DFT results

Within PBE+D3(BJ), TaMo₂S₃Se₃ (P3m1) is found to have an average DOS within approximately ±0.2 eV of the Fermi level of 0.268 states/eV per atom.
Within DFT (r2SCAN), YGaO₃ (C2/m) (remark: doubtful: it includes the strain energy of another functional's geometry) is found to have a formation enthalpy of -2.96 eV/atom.
PtNiSi₂ (Pmc2₁) was studied in DFT-PBE, where its V/N equals 13.8 Å^3/atom.
ScSn₂BiO₆ (Imm2) was studied in optB86b-vdW (remark: doubtful: the gap is so narrow that the bands may be inverted), where its hole effective mass m_h* harmonically averaged over directions equals 0.930 m₀.
CaCuP (P6₃/mmc) was studied in DFT-PBE (remark: doubtful), where its average DOS within approximately ±0.2 eV of the Fermi level equals 0.094 states/eV per atom.
ordered Si₀.₅Ge₀.₅ (P6₃/mmc) was studied in GFN1-xTB (tight binding), where its average DOS within approximately ±0.2 eV of the Fermi level equals 0.463 states/eV per atom, its mean Fermi velocity ⟨v_F⟩ equals 6.431 10⁵ m/s and its E − E(I4̄m2) equals -52.74 meV atom⁻¹.
Within DFT-PBE, Zr₂GeSiO₈ (P3m1) (remark: doubtful: it includes the strain energy of another functional's geometry) is found to have a formation enthalpy of -2.58 eV/atom.
Within rSCAN, MnCoB₈ (P2/m) (ε_biax = +3% in the (001) plane) is found to have an average DOS within approximately ±0.2 eV of the Fermi level of 0.204 states/eV per atom, a spin polarization near the Fermi level of 24.85 % and a maximum local spin moment of 0.807 μB.
Zr3HfO8 (Amm2) was studied in DFT-PBE, where its m_e* equals 0.80 m₀.
Re₂Si (P6₃/mmc) was studied in DFT-PBEsol, where its average DOS within approximately ±0.2 eV of the Fermi level equals 0.943 states/eV per atom.
ordered CdSe₀.₅Te₀.₅ (R3m) (ε_biax = +1.5% in the (0001) plane) was studied in DFT-PBE, where its computed E_gap equals 0.19 eV.
rock salt SrTe (Fm3̄m) was studied in DFT-PBE, where its V/N equals 38.0 Å^3/atom.
ordered Zr₀.₅Hf₀.₅S₂ (R3̄m) was studied in DFT (r2SCAN), where its theoretical density equals 5.690 g/cm³, its average distance from each atom to its closest neighbor equals 2.549 angstrom, its a-axis length equals 4.699 angstrom, its cell length c equals 18.22 angstrom and its ⟨d_NN⟩ (Hf site, 8-fold coordination) equals 2.696 angstrom.
Li4AgInSn2 (R-3m) was studied in DFT-PBE, where its average DOS within approximately ±0.2 eV of the Fermi level equals 0.333 states/eV per atom.
SrAgSF (P4/nmm) (under uniaxial strain of -2.4% in the [001] direction) was studied in DFT-PBEsol, where its lowest optical phonon frequency at Γ (imaginary shown as negative) equals 44.13 1/cm.
In experiments on InYO3 (P63cm), the volume is 13.86 Å³/atom (diffraction). Within MACE-MPA-0+D3(BJ) (machine-learned potential), InYO₃ (P3m1) is found to have a V/N of 13.2 Å^3/atom.